Calculated properties

## W2MoO9 in P-3m1, No. 164
PBEsol results
remark: doubtful: the cell and its end members may not have kept one structure
energy of mixing from WO3 and MoO3 in the Pm-3m structure: 1.485 meV/atom

## α-quartz GeO2 in P3121
PBEsol results
volume: 14 Å³/atom
observed: volume = 13.54 Å³/atom (298 K, diffraction)

## hcp Cu in P6_3/mmc, No. 194, (0001) facet, 10.3 Å slab
PBEsol results
surface energy: 1.7 J/m2
observed: Cu (Fm-3m): mean surface energy = 1.65 J/m² (solid-vapour)

## ZnSiN2 in P3m1, No. 156, (11-20) facet, 4.6 Å slab
LDA results
electron affinity: 4.8 eV